DFT results

MgV2Se4 (space group C2/m) | HISS (remark: doubtful: a missing or small moment may come from starting with too little spin, or none) | cell volume per atom 18.9 A^3/atom
rhombohedral Bi2Se3 (space group R-3m), -3% uniaxial strain along [0001] | r2SCAN+D3(BJ) | mean transverse strain ε_trans 0.625 %
Pd2AgAu (space group P2/m) | r2SCAN | E_form -0.10 eV atom⁻¹
K2NaSb (space group F-43m) | MACE-MPA-0 (machine-learned potential) | lowest zone-centre optic mode frequency (negative when imaginary) 83.70 cm⁻¹
Ga6N2Sb3As (space group P1) | PBEsol | density ρ 5.940 g/cm^3 | mean nearest-neighbour (NN) spacing 2.180 Å | unit-cell parameter a 6.678 Å | b-axis lattice constant 6.686 Å | lattice constant c 6.752 Å | average distance from As to its 4 nearest neighbors 2.477 Å
monoclinic indium germanate | r2SCAN | ⟨d⟩ from the In site to its 6 NNs 2.178 Å
Na2TlNbO4 (space group I-42m) | MACE-MPA-0 (machine-learned potential) (remark: doubtful: it relaxed to a cell whose proportions differ from the given one's by over 8%) | elastic stiffness coefficient c44 6.64 GPa | Poisson's ratio (Hill) 0.394 | longitudinal acoustic velocity (polycrystalline average) 2.718 km s⁻¹ | shear sound speed (polycrystalline) 1.137 km s⁻¹ | Debye temperature derived from elastic moduli 146.1 K
cubic sodium antimonide, uniaxial [001] strain of +1%, laterally clamped | TPSS | elastic strain energy -0.219 meV/atom | uniaxial stress (tension positive) 0.288 GPa
ordered In0.25Ga0.75P (space group Pm) | GFN1-xTB (tight binding) | cell volume per atom 23.2 A^3/atom
BaMgAu (space group P-6m2) | HSE06 | calculated Eg 0.00 eV
indium niobate (space group Pnc2), biaxial ε∥ = +1.2%, (001) plane | r2SCAN+D3(BJ) | elastic strain energy 3.242 meV/atom | avg. in-plane stress (+ = tension) 3.586 GPa
VTiSiC3 (space group P3m1), under an applied pressure of 3 GPa | PET-OMat-S (machine-learned potential) (remark: without LO-TO splitting) | highest phonon wavenumber at q = 0 (without LO–TO splitting) 780 cm⁻¹
ordered RbMg0.5Cd0.5As (space group P-4m2), at the lattice parameters of K2MgCdAs2 | HSE06 | calculated minimum direct energy gap 1.509 eV
ordered Ta0.5Nb0.5C (space group P-6) | HSE06 | density of states within about 0.4 eV of the Fermi energy 0.339 states/eV per atom
Cs2NaMoF6 (space group Fm-3m) | HSE06 | lowest zone-centre optic mode frequency (negative when imaginary) 71.33 cm⁻¹
In3BN2P2 (space group P-4m2), biaxial ε∥ = +0.75%, (001) plane | PET-OMAD-S (machine-learned potential) | cell volume per atom 16.7 A^3/atom
MnNi2 (space group C2/m) | r2SCAN+rVV10 (remark: not the ground state) | net magnetization 1.67 Bohr magnetons per atom
tantalum pentoxide (space group C2/m), biaxial ε∥ = +1%, (100) plane | SevenNet-0 (machine-learned potential) (remark: doubtful: it relaxed to a cell whose proportions differ from the given one's by over 8%) | cell volume per atom 19.1 A^3/atom; vs experiment: unstrained Ta2O5 (Pmmm): volume = 12.73 Å³/atom (diffraction)
Rb2PdTeSe (space group Imm2) | TASK | calculated minimum direct energy gap 1.765 eV
YAgSe2 (space group P3m1) | PBEsol | me* 0.20 m_0
SrMgAu2Ga2 (space group P-3m1) | HSE06 | cell volume per atom 21.7 A^3/atom
MnGaGe (space group P4/nmm), biaxial ε∥ = -2.4%, (100) plane | r2SCAN+rVV10 | density of states within about 0.2 eV of the Fermi energy 0.489 states/eV per atom | electron spin polarization in an energy window around EF 3.03 % | largest on-site spin moment 2.957 μ_B | elastic strain energy 9.659 meV/atom | avg. in-plane stress (+ = tension) -4.545 GPa; vs experiment: unstrained MnGaGe (Cu2Sb type, P4/nmm): ordered moment = 1.66 μB (for Mn, M(I) site)
CdAlAsS (space group R3m) | PET-OMAD-S (machine-learned potential) | elastic stiffness coefficient c44 22.04 GPa | Poisson's ratio (Hill) 0.321 | longitudinal acoustic velocity (polycrystalline average) 4.752 km s⁻¹ | shear sound speed (polycrystalline) 2.439 km s⁻¹ | Debye temperature derived from elastic moduli 283.8 K
K3F2Cl (space group P-3m1) | PBEsol | E_form -2.44 eV atom⁻¹
silicon (space group P2_1/m), under an applied pressure of 2 GPa | r2SCAN (remark: without LO-TO splitting) | highest phonon wavenumber at q = 0 (without LO–TO splitting) 567 cm⁻¹; vs experiment: Si (diamond, Fd-3m) at ambient pressure: highest zone-centre phonon = 519.5 cm⁻¹ (Raman)
Ti3S2Te4 (space group P3m1), under an applied pressure of 4 GPa | rVV10 (remark: doubtful: the average over energy may be far from the value at the Fermi level itself, and can even change the other way) | density of states within about 0.2 eV of the Fermi energy 0.488 states/eV per atom
CuCd2GaSe4 (space group I-4), biaxial ε∥ = -3.6%, (110) plane | SevenNet-l3i5 (machine-learned potential) | lowest zone-centre optic mode frequency (negative when imaginary) 43.40 cm⁻¹
SrGaAs (space group P3m1) | PET-OMat-S+D3(BJ) (machine-learned potential) | E_form -0.73 eV atom⁻¹
Cu2ZnSiS3Se (space group Cm) | r2SCAN+SOC | E_form -0.64 eV atom⁻¹
Ir2TiGa (space group Fm-3m) | WC | cell volume per atom 14.3 A^3/atom
LaIrGe (space group I4_1md) | r2SCAN | cell volume per atom 22.7 A^3/atom
MoPt4 (space group I4/m), biaxial ε∥ = +1%, (001) plane | HSE06 | lowest zone-centre optic mode frequency (negative when imaginary) 111.0 cm⁻¹